HSE06 run on indium gallium antimonide InGaSb2 [P-4m2, no. 115], +3.6% shear strain between [110] and [001] finished: calculated smallest direct gap = 0.272 eV; vs measured: unstrained Ga0.5In0.5Sb (alloy, F-43m): band gap 0.43 eV
HSE06 run on sodium lithium silver antimonide NaLiAgSb [F-43m, no. 216] finished: calculated band gap = 0.70 eV
vdW-DF-cx run on MgPd5 [Cmmm], at 4.5 GPa finished: density of states within about 0.2 eV of the Fermi level = 0.991 states/eV per atom
SevenNet-0 (machine-learned potential) run on CsLiSO4 [F-43m, no. 216] finished: energy of formation = -1.93 eV/atom
HSE06+D3(BJ) run on BiSbTe3 [P2/m, no. 10] finished: calculated band gap = 0.64 eV
LDA run on HgAlSCl [P3m1, no. 156] finished: volume = 23.8 Å³/atom
LDA run on titanium sulfide TiS2 [P2_1/c, no. 14] finished: calculated band gap = 0.00 eV; vs measured: TiS2 (P-3m1): band gap 0.3 eV (give or take 0.1, an indirect gap, at an unstated temperature, by angle-resolved photoemission, on a nearly stoichiometric sample)
PBEsol run on potassium silver thorium sulfide K2Ag2ThS4 [C2/m, no. 12] finished: shear modulus (Hill average) = 18.29 GPa, Young's modulus (Hill average) = 47.30 GPa, Poisson's ratio (Hill average) = 0.293, longitudinal speed of sound in a polycrystal = 3.543 km/s, transverse speed of sound in a polycrystal = 1.917 km/s
SevenNet-l3i5 (machine-learned potential) run on L21 MnCu2Sb finished: energy of formation = 0.21 eV/atom
r²SCAN run on ZrMoAl6 intermetallic [P4/mmm, no. 123] finished: density of states within about 0.2 eV of the Fermi level = 0.300 states/eV per atom
GLLB-SC run on gallium aluminum arsenide Ga2AlAs3 [I-4m2, no. 119], +1% biaxial strain in the (001) plane finished: calculated smallest direct gap = 1.408 eV
PET-OMat-S (machine-learned potential) run on Cu3Co4Ge2 [P-3m1] finished: lowest optical phonon at the zone centre (negative if imaginary) = 88.70 cm⁻¹
HSE06 run on Ba2CuAgO8 [P1] finished: volume = 15.3 Å³/atom
r2SCAN+D3(BJ) run on 2H-SnS2 [P-3m1], +0.8% uniaxial strain along [11-20] finished: mean transverse strain = -0.207 %
PET-OMat-S (machine-learned potential) run on Cd5S2Se2Te [R3m, no. 160] finished: lowest optical phonon at the zone centre (negative if imaginary) = 15.47 cm⁻¹
r²SCAN run on InGaPAs [R3m, no. 160], -1.5% biaxial strain in the (0001) plane finished: lowest optical phonon at the zone centre (negative if imaginary) = 42.84 cm⁻¹
rev-vdW-DF2 run on zirconium titanium sulfide ZrTiS4 [P-3m1, no. 164], -0.75% biaxial strain in the (0001) plane finished: calculated band gap = 0.18 eV
SevenNet-0 (machine-learned potential) run on Cs2AgAuCd2Se4 [C2/m, no. 12] finished: bulk modulus = 12 GPa
optB86b-vdW run on W [Im-3m, no. 229], -0.5% uniaxial strain along [111] finished: resistivity times mean free path, ρλ (in the basal plane) = 8.185 10⁻¹⁶ Ω m², resistivity times mean free path, ρλ (along c) = 8.028 10⁻¹⁶ Ω m², energy relative to the unstrained cell = 0.394 meV/atom, uniaxial stress, positive in tension = -1.768 GPa
HSE06 run on cadmium mercury zinc sulfide CdHg4Zn3S8 [R3m, no. 160] finished: volume = 23.6 Å³/atom
HSE06 run on PtSi4C4Sn [P3m1, no. 156], +1% biaxial strain in the (11-20) plane finished: volume = 12.8 Å³/atom
MACE-MPA-0 (machine-learned potential) run on Mg3Zn2S3Se2 [Cm] finished: volume = 23.5 Å³/atom
SevenNet-0 (machine-learned potential) run on PNbO4 [I4_1/a, no. 88] finished: elastic constant C44 = 60.70 GPa, Poisson's ratio (Hill average) = 0.315, longitudinal speed of sound in a polycrystal = 5.710 km/s, transverse speed of sound in a polycrystal = 2.966 km/s, elastic Debye temperature = 460.8 K
PBEsol run on RuAsSe [P2_1/c, no. 14] finished: volume = 17.3 Å³/atom
mBEEF run on iron rhodium silicide FeRhSi2 [P4/mmm, no. 123] finished: density of states within about 0.2 eV of the Fermi level = 0.384 states/eV per atom, mean Fermi velocity = 4.570 10⁵ m/s, spin polarisation near the Fermi level = 59.76 %, largest spin moment on one atom = 1.210 μB
PBEsol run on CaHfTiPt2 [I-4m2] finished: energy of formation = -0.79 eV/atom
PBEsol run on CuInAl3GaO8 [R3m], -1.5% biaxial strain in the (0001) plane, other dimensions held finished: lowest optical phonon at the zone centre (negative if imaginary) = 91.71 cm⁻¹
r²SCAN run on Ti2Rh [I4/mmm] finished: energy of formation = -0.68 eV/atom
PBEsol run on scheelite SrWO4, -1.6% uniaxial strain along [110] finished: lowest optical phonon at the zone centre (negative if imaginary) = 66.59 cm⁻¹, mean electronic relative permittivity = 3.640, long-wavelength refractive index (mean over directions) = 1.908; vs measured: unstrained SrWO4 (I41/a): refractive index 1.8618 (at 589 nm, in the basal plane)
PBEsol run on W5Cr intermetallic [P4/mmm, no. 123] finished: volume = 15.0 Å³/atom
vdW-DF-C09 run on barium lanthanum silver sulfide BaLaAgS3 [Cmcm, no. 63], +1.5% uniaxial strain along [001] finished: volume = 25.4 Å³/atom
MS1 run on zirconium tungsten carbide Zr2W2C3 [Imm2, no. 44] finished: density of states within about 0.2 eV of the Fermi level = 0.433 states/eV per atom